Calculated properties

[rigid-ion Morse (force field)] Ba3SnTi2O9 [P4/mmm], at 8 GPa: volume = 12.7 Å³/atom
[PET-MAD-S 1.6 (machine-learned potential)] HfZrTi2O8 [Cmm2], -0.5% uniaxial strain along [100]: volume = 11.5 Å³/atom
[PBE+U] PbNi3Hf4O12 [Pm]: volume = 12.1 Å³/atom
[PBEsol] NbWV2Ge8 [Pmmm]: volume = 14.9 Å³/atom
[PBEsol] Lu2S3 [R-3c], +1% uniaxial strain along [11-20]: volume = 23.2 Å³/atom
[PBEsol] rock-salt ScN: volume = 11.2 Å³/atom; vs experiment: volume = 11.46 Å³/atom (diffraction)
[PBE] WMo4As3P2 [Cm], -1% biaxial strain in the (010) plane: volume = 15.5 Å³/atom
[PBEsol] tetragonal BaTiO3: volume = 12.7 Å³/atom; vs experiment: volume = 12.81 Å³/atom (298 K, diffraction)